First-principles data

Formula; Symmetry; Case; lab value; Functional; Remark; Result
ordered In0.5Al1.5NAs; P3m1, #156; at a pressure of 5 GPa; -; rev-vdW-DF2; -; average DOS within approximately ±0.2 eV of the Fermi level 0.085 states/eV per atom
ScMo5; C2/m; +1.5% biaxial strain in the (001) plane, other dimensions held; -; r2SCAN+SOC; -; calculated VBM–CBM gap 0.00 eV
ScZnAlO4; R3m; +1.2% uniaxial strain along [0001]; -; rVV10; -; "strain energy 1.030 meV per atom; applied uniaxial stress (σ > 0 for tension) 2.577 GPa"
ordered Ta0.5Nb0.5PtS3Se; Cm, #8; -4.5% biaxial (001) strain at constant perpendicular cell length; -; HSE06+D3(BJ); -; "average DOS within approximately ±0.4 eV of the Fermi level 0.221 states/eV per atom; strain energy 45.12 meV per atom; ⟨σ∥⟩ (tension positive) -10.00 GPa"
NaLaVO4; P4/nmm, #129; -1.5% uniaxial strain parallel to [001]; -; HSE12; not the ground state; calculated VBM–CBM gap 3.28 eV
Ir2Si; Fm-3m; -; -; DFT-PBEsol; -; "average DOS within approximately ±0.2 eV of the Fermi level 0.822 states/eV per atom; avg. Fermi velocity vF 6.599 10⁵ m/s; modulus of rigidity (Hill average) 73.55 GPa; polycrystalline Young's modulus (Hill) 202.7 GPa; Poisson's ratio (Hill) 0.378; polycrystalline longitudinal sound velocity 4.892 km/s"
Mg4RhPd2Au; R-3m; -; -; DFT-PBEsol; -; average DOS within approximately ±0.2 eV of the Fermi level 0.423 states/eV per atom
Co2PdPt5; I4/mmm, #139; -1.2% uniaxial strain parallel to [001]; -; DFT-PBEsol; -; magnetic moment 0.72 Bohr magnetons per atom
Mg2LaPt2; I4/mmm; -; -; hybrid DFT (HSE06); -; average DOS within approximately ±0.2 eV of the Fermi level 0.378 states/eV per atom
La4Zn4Ge2InSn; Imm2, #44; -; -; DFT-PBEsol; -; volume 23.9 Å^3/atom
ordered TiMoSe2.5Te1.5; P3m1, #156; -; -; revTPSS; -; calculated VBM–CBM gap 0.00 eV
InPCl6; P312; -; -; r2SCAN+D3(BJ); without LO-TO splitting; top zone-centre optical mode 341 cm^-1
Ag2GaBSSe3; P1; -; -; r2SCAN+D3(BJ)-ATM; -; "mean electronic dielectric constant ε∞ 7.631; directionally averaged long-wavelength refractive index 2.763"
LiSr2AgO4; P4/mmm, #123; +1.5% uniaxial strain parallel to [001]; -; hybrid DFT (HSE06); -; mean ε_trans -0.149 %
ScVB4; Immm, #71; same cell size and shape as ScTaB4; -; DFT-PBEsol; -; electron-phonon resistivity at 300 K 15.1 micro-ohm cm
Cs2Na2STe; P4mm; -; -; hybrid DFT (HSE06); -; calculated smallest direct gap 2.983 eV
Ba4H4At3I; I4mm, #107; -; -; optB86b-vdW; -; electron effective mass m* 0.48 m₀
ordered In0.2Al0.8P; I-4, #82; -; -; hybrid DFT (HSE06); -; calculated smallest direct gap 2.815 eV
Sr2Li2SSeF2; P4mm, #99; -; -; SevenNet-l3i5 (machine-learned potential); without LO-TO splitting; top zone-centre optical mode 423 cm^-1
Al5BiAs2Se3; Pmm2; -; -; HSE12s+SOC; -; volume 25.7 Å^3/atom
W3VSi4; Pmmm, #47; -; -; DFT-PBEsol; -; average DOS within approximately ±0.2 eV of the Fermi level 0.617 states/eV per atom
SrNiF6; R-3m; -; a = 7.074, c = 6.656 Å (diffraction); DFT (r2SCAN); -; "a-axis length 7.106 Å; c-axis length 6.625 Å; mass density 4.476 g/cm³; mean nearest-neighbour distance 1.884 Å; minimum first-shell distance around Ni 1.774 Å; longest Ni bond length in the first coordination shell 1.774 Å"
HfZrCO; R3m, #160; -; -; HSEsol+SOC; -; volume 12.2 Å^3/atom
ZnInAlS4; I-4, #82; +1.5% isotropic strain within the (100) plane; -; DFT (r2SCAN); -; ε(0) 8.3
ordered In0.2Ga0.2Al0.6N; Imm2, #44; -; -; hybrid DFT (HSE06); -; calculated smallest direct gap 3.214 eV
molybdenum dinitride; P-6m2, #187; at a pressure of 10 GPa; -; PBEsol+DMFT; -; "maximum PM-phase persistent d-shell moment 0.071 μB; largest unscreened (instantaneous) d-shell local moment 1.657 μB"
MgSc2SeS2Te; P1, #1; -; -; SOGGA11-X; -; calculated smallest direct gap 4.440 eV
Mg3Cu2Ag3; P-62m; on the lattice of Mg3Pd2Ag3; -; OFR2; -; calculated VBM–CBM gap 0.00 eV
CdLa3O; Pm-3m, #221; -; -; SG4; -; "modulus of rigidity (Hill average) 38.12 GPa; polycrystalline Young's modulus (Hill) 96.37 GPa; C11 127.7 GPa; C12 38.21 GPa; C44 34.25 GPa; Poisson's ratio (Hill) 0.264"
NaPVO4; I-4, #82; -; -; DFT (LDA); doubtful: it includes the strain energy of another functional's geometry; formation enthalpy -2.19 eV per atom
hafnium ditelluride; P6_3mc, #186; -; -; DFT (LDA); without LO-TO splitting; top zone-centre optical mode 190 cm^-1
K4Pd2S5O; Cm; -; -; hybrid DFT (HSE06); -; "maximum zone-centre vibrational frequency of the computational cell 385.4 cm^-1; mixing energy relative to K2PdO3 and K2PdS3 in the C2/m structure 40.62 meV per atom"